Computed values

We ran HSE06 on Sr2Ag2CoO2Se2 (I4/mmm) and found that its largest spin moment on one atom is 2.666 μB. As measured, Sr2Ag2CoO2Se2 (I4/mmm) has an ordered moment of 3.7 μB (for Co, 5 K, powder neutron diffraction).